Task: estimate the GGA-PBE result for Mg3ZnO4 (space group R-3m).
Answer: mean atomic volume 9.9 Å^3/atom

Task: estimate the PET-OMat-S (machine-learned potential) result for Ga2AlAs3 (space group Imm2).
Answer: mean atomic volume 23.7 Å^3/atom

Q: What does MACE-MPA-0 (machine-learned potential) give for SrVS3 (space group P63/mmc)?
A: The mean atomic volume is 21.0 Å^3/atom.

Q: What does r²SCAN give for NbMoO4 (space group C2/m)?
A: The mean atomic volume is 11.4 Å^3/atom.

Task: estimate the GGA-PBE result for WSiC2 (space group P3m1) (-2% biaxial strain in the (0001) plane).
Answer: mean atomic volume 11.3 Å^3/atom

Q: What does SCAN give for WRh (space group P-6m2)?
A: The mean atomic volume is 14.4 Å^3/atom.

Q: What does MACE-MPA-0 (machine-learned potential) give for Cu2GaAlO4 (space group P-3m1) (+1% biaxial strain in the (0001) plane)?
A: The mean atomic volume is 11.0 Å^3/atom.

Q: What does PET-OMat-S+D3(BJ) (machine-learned potential) give for CuGaW2O8 (space group P2) (+0.5% biaxial strain in the (010) plane)?
A: The mean atomic volume is 11.1 Å^3/atom.

Q: What does rev-vdW-DF2 give for TaNb3P4 (space group C2) (-1.5% uniaxial strain along [100])?
A: The mean atomic volume is 15.8 Å^3/atom.

Q: What does PET-MAD-S 1.6 (machine-learned potential) give for SnSi3O8 (space group Cmmm)?
A: The mean atomic volume is 8.8 Å^3/atom.

Q: What does PBE+D3(BJ) give for lanthanum lutetium oxide (LaLuO3) (space group P3m1)?
A: The mean atomic volume is 14.6 Å^3/atom.

Task: estimate the MACE-MPA-0 (machine-learned potential) result for WMo6 (space group R-3) (-3% biaxial strain in the (0001) plane).
Answer: mean atomic volume 15.3 Å^3/atom

Q: What does GGA-PBE give for Ag2CoSnO4 (space group C2/m) (no spin)?
A: The mean atomic volume is 13.4 Å^3/atom.

In the lab, ZnTe (P63mc) shows a volume of 27.59 Å³/atom (diffraction).
Task: estimate the DFT-LDA result for wurtzite zinc telluride (space group P63mc).
Answer: mean atomic volume 27.0 Å^3/atom

Q: What does GGA-PBEsol give for CdGePAs (space group R3m)?
A: The mean atomic volume is 24.1 Å^3/atom.

Task: estimate the MACE-MPA-0 (machine-learned potential) result for Al2PAs (space group Pmn21).
Answer: mean atomic volume 21.9 Å^3/atom

In experiments on unstrained SiO2 (P6222), the volume is 13.23 Å³/atom (diffraction).
Task: estimate the GGA-PBEsol result for silicon(IV) oxide (SiO2) (space group P6222) (+0.75% uniaxial strain along [1-100]).
Answer: mean atomic volume 13.9 Å^3/atom

Q: What does r²SCAN give for HfSc3 (space group P-6m2)?
A: The mean atomic volume is 24.1 Å^3/atom.

Task: estimate the GFN1-xTB (tight binding) result for Ga4Al2P3As3 (space group P3m1).
Answer: mean atomic volume 22.6 Å^3/atom

Q: What does GGA-PBE give for MgCd2Te3 (space group P63mc)?
A: The mean atomic volume is 35.7 Å^3/atom.

Q: What does Tersoff (force field) give for Ge13Si (space group R3m) (+1.5% biaxial strain in the (10-10) plane)?
A: The mean atomic volume is 22.9 Å^3/atom.

Task: estimate the GGA-PBEsol result for VCo2Pb (space group Fm-3m).
Answer: mean atomic volume 13.8 Å^3/atom

Q: What does PET-OMat-S (machine-learned potential) give for ZrScInC (space group P-6m2)?
A: The mean atomic volume is 18.6 Å^3/atom.

Task: estimate the PET-OMat-S (machine-learned potential) result for AlGa2N3 (space group P3m1).
Answer: mean atomic volume 11.4 Å^3/atom